Task: estimate the DFT-PBEsol result for Y2CS in R3m, No. 160 (biaxial ε_∥ = -1.5%, (11-20) plane).
Answer: theoretical E_g (direct) 0.173 eV

Q: What does DFT (r2SCAN) give for molybdenum dinitride in P-6m2, No. 187 (under 4 GPa)?
A: The theoretical E_g (direct) is 1.343 eV.

Task: estimate the DFT (LDA) result for MgCu2SiS4 in Pmn2_1, No. 31 (-3.6% biaxial strain in (010), no Poisson relaxation).
Answer: theoretical E_g (direct) 2.119 eV
As measured, unstrained MgCu2SiS4 (Pmn21) has a band gap of 3.2 eV (powder, UV/Vis/NIR diffuse reflectance).

Q: What does hybrid DFT (HSE06) give for Cd2Zn5O7 in R3m (on the lattice of Mg2Zn5O7)?
A: The theoretical E_g (direct) is 1.208 eV.

Q: What does SCAN+rVV10 give for BaZnOS in P63mc?
A: The theoretical E_g (direct) is 2.852 eV.

Q: What does BLYP+U give for AuCoO2 in P6_3/mmc, No. 194?
A: The theoretical E_g (direct) is 1.321 eV.

Task: estimate the M06-2X result for BeHgS2 in Cm, No. 8 (+1.5% biaxial strain in (001), no Poisson relaxation).
Answer: theoretical E_g (direct) 4.521 eV

Q: What does RS-DDH give for chalcopyrite CuGaTe2 in I-42d (+0.75% uniaxial strain along [001])?
A: The theoretical E_g (direct) is 1.034 eV.
Experimentally, unstrained CuGaTe2 (chalcopyrite, I-42d) has a band gap of 1.23 eV.

Q: What does N12-SX give for GaAlAsSb in R3m, No. 160 (biaxial ε_∥ = -3%, (0001) plane)?
A: The theoretical E_g (direct) is 0.378 eV.

Q: What does DD-RSH-CAM give for CdLuNO in Pmma (on the lattice of MgLuNO)?
A: The theoretical E_g (direct) is 2.631 eV.

Q: What does r2SCANh give for Mg4Zn4S5Se3 in P3m1?
A: The theoretical E_g (direct) is 2.889 eV.

Task: estimate the DD-RSH-CAM result for barium digermanate in C2/c, No. 15.
Answer: theoretical E_g (direct) 5.747 eV

Q: What does hybrid DFT (HSE06) give for InGa4As2Sb3 in Imm2, No. 44 (biaxial ε_∥ = +1%, (001) plane)?
A: The theoretical E_g (direct) is 0.395 eV, the strain energy per atom is 1.614 meV per atom and the average in-plane normal stress (+ tensile, − compressive) is 0.925 GPa.

Q: What does SCAN give for Y2AlInCl8 in P-1?
A: The theoretical E_g (direct) is 2.600 eV.

Task: estimate the DFT-PBEsol result for ordered Sn0.25Si0.25Ge0.5 in P-4m2, No. 115 (under 2 GPa) (remark: doubtful: the gap is so narrow that the bands may be crossed or inverted).
Answer: theoretical E_g (direct) 0.159 eV

Q: What does DFT (r2SCAN) give for Sb2AsS2 in C2/m, No. 12 (under 2 GPa)?
A: The theoretical E_g (direct) is 0.416 eV.

Task: estimate the HSEsol result for CdZnSnSe4 in I-4 (+2% biaxial strain in the (001) plane, other dimensions held).
Answer: theoretical E_g (direct) 1.634 eV

Task: estimate the r2SCAN50 result for RbTaSCl4 in C2, No. 5 (+2% biaxial strain in (010), no Poisson relaxation).
Answer: theoretical E_g (direct) 6.409 eV

Task: estimate the revM11 result for LiNbPtZn in F-43m, No. 216.
Answer: theoretical E_g (direct) 5.592 eV

Q: What does hybrid DFT (HSE06) give for rutile tin dioxide in P4_2/mnm, No. 136 (under +3% shear between [100] and [001])?
A: The theoretical E_g (direct) is 2.787 eV.
In the lab, unstrained SnO2 (P42/mnm) shows a band gap of 3.6 eV (bulk).

Q: What does DD-PBE0 give for Li2In2Se3Te in C2, No. 5?
A: The theoretical E_g (direct) is 2.553 eV.

Q: What does hybrid DFT (HSE06) give for HfSi5C6 in R3, No. 146 (+3% biaxial strain in (0001), no Poisson relaxation)?
A: The theoretical E_g (direct) is 3.062 eV.

Q: What does hybrid DFT (HSE06) give for Al6P3AsSb2 in P3m1?
A: The theoretical E_g (direct) is 1.305 eV.

Task: estimate the hybrid DFT (HSE06) result for Al2Cu2S2TeSe in Cm, No. 8 (using the Sc2Cu2S2TeSe cell parameters).
Answer: theoretical E_g (direct) 1.537 eV